Benchmark for Na3Fe2SbO6 (C2/m)

Volume: calculated: PBE+U 11.88 Å³/atom; r2SCAN+U 11.39 Å³/atom; PBE 11.68 Å³/atom | experiment: 11.28 Å³/atom (298 K, diffraction)